Calculated properties

Crystal, Symmetry, System, Method, Remark, Conduction band minimum below the vacuum level [eV], measured
CdPb2S2Se, "P1, No. 1", "(010)-oriented surface, 4.2 Å film", r²SCAN, -, 3.31, -
Lu2PbCl2 (lutetium lead chloride), "R-3m, No. 166", "nanosheet, 2 layers", HSE03, -, 3.27, -
PdS, P42/mmc, "(101) surface, 9.1 Å film", HISS, -, 4.79, -
BiF2Cl, Cmcm, "(001) surface, 14.3 Å film", r²SCAN, -, 4.35, -
Fr2SnI4, I4/mmm, "(001) surface, 9.6 Å film", r²SCAN, -, 3.09, -
Ba2AuSb, Fm-3m, "(110) surface, 8.6 Å film", PBEsol+D3, -, 2.79, -
CdZnO2, Pna21, "(100) surface, 11.8 Å film", vdW-DF-cx, -, 4.94, -
BeZn2Te3 (beryllium zinc telluride), -, "film, in (100) orientation,, about 8 Å thick ({110} on the underlying cubic axes)", r²SCAN, -, 3.12, -
STeW, "Imm2, No. 44", "nanosheet, 1 layer", r2SCAN+D3(BJ), -, 3.76, -
Cd2Mg2S3Te, "P3m1, No. 156", "(11-20)-oriented surface, 10.5 Å film", r2SCAN+D3(BJ), -, 3.55, -
Ba4S2Sb, "Cmcm, No. 63", "(110)-oriented surface, 8.9 Å film", r2SCAN+D4, -, 1.86, -
Hg3SeTe4Zn2, "Imm2, No. 44", "(010)-oriented surface, 6.6 Å film", HSE, -, 3.83, -
GeO2, "Cc, No. 9", "(010)-oriented surface, 13.4 Å film", HSE, "doubtful: the cells may differ in a second way, such as a distortion that only some of them made, so their differences needn't come from the stated change", 4.45, -
CuGeP3Si, "Cm, No. 8", "(010)-oriented surface, 7.5 Å film", DFT-LDA, -, 5.25, -
InAlSe3 (indium aluminum selenide), -, nanosheet, r2SCAN+rVV10, doubtful, 4.98, -
Cs2KInCl6, Fm-3m, "(110) surface, 7.7 Å film", HSEsol+SOC, -, 2.55, -
I2Mg2Se, "P-3m1, No. 164", "nanosheet, 3 layers", PBEsol+D3(BJ), -, 3.71, -
Ta2TiO6, P42/mnm, "(001) surface, 8.9 Å film", r2SCAN+rVV10, -, 3.62, -
orthorhombic CaO3Zr, "Pnma, No. 62", "(001)-oriented surface, 11.1 Å film", DFT-LDA, -, 2.39, -
LiCdInSe3 (lithium cadmium indium selenide), "Cm, No. 8", "(010)-oriented surface, 4.2 Å film", HSE, -, 3.48, -
CuHg2InSe4, Cm, "(010) surface, 10.5 Å film", GGA-PBEsol, -, 4.58, -
γ-InSe, -, "nanosheet, 2 layers", rVV10, -, 5.01, "InSe (layered, R3m): electron affinity 4.45 eV (few layers)"
NaLiZnSe2 (sodium lithium zinc selenide), "C2/m, No. 12", "(110)-oriented surface, 7.6 Å film", r²SCAN, -, 2.70, -
AlBN2, "P-4m2, No. 115", "(100)-oriented surface, 7.0 Å film", GGA-PBEsol, -, 3.43, -